DFT results

We ran PW91 on rutile titania (+2.25% [100]/[001] shear strain) and found that its computed minimum vertical band gap is 1.831 eV. In experiments on unstrained TiO2 (rutile, P42/mnm), the smallest direct gap is 3.2 eV. When manganese thiophosphate (MnPS3) (space group C2/m) (+1.6% isotropic strain within the (001) plane) is calculated with rev-vdW-DF2, the largest single-site spin moment (m_max) is 4.184 μ_B, the strain energy is 3.794 meV per atom and the average of the two in-plane principal stresses (tension taken as positive) is 1.998 GPa. When unstrained MnPS3 (C2/m) is measured, the ordered moment is 4.43 μB (for Mn, by neutron diffraction).